Experiment gives unstrained CdTe (F-43m) a volume of 34.01 Å³/atom (diffraction). We ran CHGNet 0.3.0+D3(BJ) (machine-learned potential) on CdTe (+2% (111) biaxial strain) and found that its volume per atom is 34.5 Å^3/atom.